At the PET-OMat-S (machine-learned potential) level, ordered SnS$_{1.5}$Se$_{0.5}$ (No. 46) (ε$_{biax}$ = +1% in the (001) plane) shows a cell volume per atom of 25.5 Å^3/atom.
According to GGA-PBEsol, ScInSe3 (I-4m2) has a cell volume per atom of 25.8 Å^3/atom.
According to PET-OMAD-S (machine-learned potential), Si4C3Ge (Cm) (+1% uniaxial strain along [001]) has a cell volume per atom of 12.5 Å^3/atom.
According to PET-OMat-S (machine-learned potential), La$_2$NiTiO$_6$ (No. 225) has a cell volume per atom of 12.1 Å^3/atom.
According to GGA-PBE, Ag$_2$InGaTe$_4$ (No. 40) (ε$_{biax}$ = -2% in the (001) plane) has a cell volume per atom of 33.2 Å^3/atom.
At the r2SCAN meta-GGA level, L12 Ni3Fe (Pm-3m) shows a cell volume per atom of 10.8 Å^3/atom. Measurements on Ni3Fe (Pm-3m) find a volume of 11.14 Å³/atom (diffraction).
According to MACE-MPA-0 (machine-learned potential), Sn$_4$PbGe$_5$ (No. 160) has a cell volume per atom of 29.9 Å^3/atom.
According to GGA-PBEsol, RuCu$_2$Al (No. 225) has a cell volume per atom of 12.6 Å^3/atom.
At the PBE+D3(BJ) level, HfZrTa$_2$Te$_8$ (No. 10) (-1.2% strain applied along the [010] axis) shows a cell volume per atom of 26.5 Å^3/atom.
At the GGA-PBE level, MgMnOSe (No. 6) (ε$_{biax}$ = -1% in the (010) plane) shows a cell volume per atom of 15.2 Å^3/atom.
According to WC, HfZr$_2$TiO$_8$ (No. 8) has a cell volume per atom of 13.5 Å^3/atom.
At the GGA-PBEsol level, LiNbO2 (P63/mmc) (-3.6% uniaxial strain along [0001]) shows a cell volume per atom of 9.1 Å^3/atom. Experiment gives unstrained LiNbO2 (P63/mmc) a volume of 9.66 Å³/atom (diffraction).